DFT results

Calculations on CrCo3 (space group P63/mmc) with PBEsol (remark: doubtful) yield a lattice constant a of 4.904 Å, a lattice constant c of 3.908 Å, a density of 9.335 g/cm³, a mean distance to the nearest neighbour of 2.412 Å and a shortest distance between two atoms of 2.410 Å.

With MS-PBEl, we obtain for the ordered MgIn0.8Al0.2 (101) surface (space group P4/mmm) (9.4 Å slab) (remark: doubtful: it includes the strain energy of another functional's geometry) a surface energy of 0.71 J/m².

Calculations on ZrAgZn2 (space group Cmcm) with HSE06 yield a density of states within about 0.4 eV of the Fermi level of 0.411 states/eV per atom.

With optB88-vdW, we obtain for the Ir3Co (11-20) surface (space group P-6m2) (8.1 Å slab) a density of states within about 0.2 eV of the Fermi level of 1.426 states/eV per atom, a spin polarisation near the Fermi level of -17.75 % and a largest spin moment on one atom of 1.712 μB.

With GFN1-xTB (tight binding), we obtain for a neutral germanium vacancy (site 5 of 7) in ordered Ge3.5Si1.5C2 (space group Cm) (42 atoms per supercell) a density of states within about 0.4 eV of the Fermi level of 0.144 states/eV per atom.

Calculations on a (100)-oriented film of copper(II) niobate (~11 Å thick, indexed on the ordered crystal's axes) with HSE06 (remark: not the ground state) yield a net magnetic moment of 0.11 μB per atom.

With r2SCAN, we obtain for substitutional aluminum on the silicon site in CaMoSiO5 (space group C2/c) (1/4 substitution) a lattice constant a of 6.660 Å, a lattice constant b of 8.826 Å, a lattice constant c of 7.205 Å, a mean distance from the doped site to its 4 nearest neighbours of 1.754 Å and a change in volume per atom of 0.138 %.

With r2SCAN, we obtain for TaNbN (space group P21/m) a volume of 13.6 Å³ per atom.

With OFR2, we obtain for substitutional lead on the tungsten site in tungsten digermanide (space group I4/mmm) (x_Pb = 11.1%) a density of states within about 0.4 eV of the Fermi level of 0.286 states/eV per atom.

With r2SCAN, we obtain for substitutional selenium on the sulfur site in NaCl-type scandium monosulphide (x_Se = 12.5%) a lattice constant a of 5.246 Å, a mean distance from the doped site to its 6 nearest neighbours of 2.761 Å and a change in volume per atom of 2.167 %.

When GaTe0.5Se0.5 (alloy, monoclinic, C2/m) is measured, the band gap is 1.8 eV (nanostructure, photoluminescence). Calculations on a freestanding sheet of ordered GaTe0.5Se0.5 (space group P3m1) (1-layer slab) with MS2 (remark: doubtful: the run may have ended in a false, metastable or unconverged electronic or spin state) yield a calculated smallest direct gap of 1.565 eV.

Calculations on a (11-20)-oriented film of In4NP3 (t ≈ 10 Å, outermost P atoms replaced with As) with HISS yield an ionization potential of 5.67 eV.

Calculations on K4Ag3AuC8 (space group Fmmm) with SevenNet-0 (machine-learned potential) yield a highest zone-centre vibration of the computed cell of 1986 cm⁻¹ and an energy of mixing from KAgC2 and KAuC2 in the P42/mmc structure of -0.254 meV/atom.

With HSE06, we obtain for CaAl2B2O7 (space group R-3c) a calculated band gap of 6.58 eV.

With PBEsol, we obtain for YPdBi2 (space group P4/nmm) a density of states within about 0.2 eV of the Fermi level of 0.548 states/eV per atom.

With LDA, we obtain for Hg3Se2Te (space group Cc) (remark: doubtful: it includes the strain energy of another functional's geometry) a formation energy of -0.16 eV per atom.

Calculations on substitutional gold on the manganese site (site 2 of 3) in Mn3WO6 (space group R3) (1/12 substitution) with r2SCAN yield a net spin moment of the cell of 16 μB and a largest spin moment on one atom of 4.308 μB.

Calculations on Ca3Ir2Zn3 (space group Cmcm) with PBEsol yield an elastic Debye temperature of 226.5 K.

Measurements on BN (hexagonal monolayer, P63/mmc) find an optical gap of 6.1 eV (monolayer, film, 10 K, deep-UV reflectance). With HSEsol, we obtain for a freestanding sheet of hexagonal boron nitride (3 layers thick) a calculated band gap of 5.56 eV.

Calculations on Sb substituting for Te (4-fold site) in Tl2Te3 (space group C2/m) (1 in 18) with PBEsol (remark: doubtful) yield a substitution energy of -0.14 eV.

With r2SCAN, we obtain for a neutral titanium vacancy (14-fold site) in Ti3PtO (space group I4/mcm) (40 atoms per supercell) a density of states within about 0.4 eV of the Fermi level of 0.805 states/eV per atom.

With r2SCAN+rVV10, we obtain for a neutral N vacancy in La2MnAuN (space group P4/mmm) (30-atom cell) a density of states within about 0.4 eV of the Fermi level of 0.678 states/eV per atom, a spin polarisation near the Fermi level of -11.50 %, a net spin moment of the cell of 22.84 μB and a largest spin moment on one atom of 3.771 μB.

Calculations on the manganese fluorotitanate (001) surface (space group Fm-3m) (7.9 Å slab) with HSE06 yield a net magnetic moment of 0.62 μB per atom.

With HSE06, we obtain for the Cs2SeF4Cl2 (101) surface (space group I4/m) (11.6 Å slab) a calculated smallest direct gap of 4.050 eV.

Calculations on the rutile vanadium(IV) oxide (110) surface (space group P42/mnm) (9.6 Å slab) with r2SCAN yield a mean distance to the nearest neighbour of 1.847 Å, a distance between the film's outermost nuclei of 8.874 Å and a shortest distance between two atoms of 1.735 Å.

With r2SCAN, we obtain for the Sc5AsSe5 (100) surface (space group C2/m) (5.7 Å slab) a work function of 3.78 eV.

Calculations on a neutral titanium antisite on the zirconium site (site 1 of 2) in Zr2TiRuN4 (space group P21/m) (32-site supercell, all Δμ = 0 relative to the elemental phases) with HSE06 (remark: doubtful: it includes the strain energy of another functional's geometry) yield a formation energy of 0.19 eV.

With PBEsol, we obtain for a neutral bismuth vacancy in UBiTe (space group P4/nmm) (24 atoms per supercell) a density of states within about 0.4 eV of the Fermi level of 2.311 states/eV per atom, a spin polarisation near the Fermi level of 87.83 %, a net spin moment of the cell of 21.35 μB and a largest spin moment on one atom of 2.385 μB.

With r2SCAN, we obtain for the NaCrF6 (001) surface (space group Fm-3m) (12.2 Å slab) (remark: doubtful: the reference from which the result counts may be unsound) a surface energy of 0.00 J/m².

As measured, Ag (Fm-3m) has a volume of 17.05 Å³/atom (293 K, diffraction). Calculations on metallic silver with SCC-DFTB (tight binding) yield a volume of 19.3 Å³ per atom.

With r2SCAN, we obtain for substitutional selenium on the sulfur site (site 3 of 3) in Sc6GeS5 (space group C2/m) (1/20 substitution) a lattice constant a of 6.466 Å, a lattice constant b of 11.19 Å, a lattice constant c of 6.465 Å, a mean distance from the doped site to its 6 nearest neighbours of 2.725 Å and a change in volume per atom of 0.661 %.

Calculations on the (100) surface of CaCu2P2 (space group P4/nmm) (6.0 Å film) with BEEF-vdW yield a density of states within about 0.2 eV of the Fermi level of 0.493 states/eV per atom.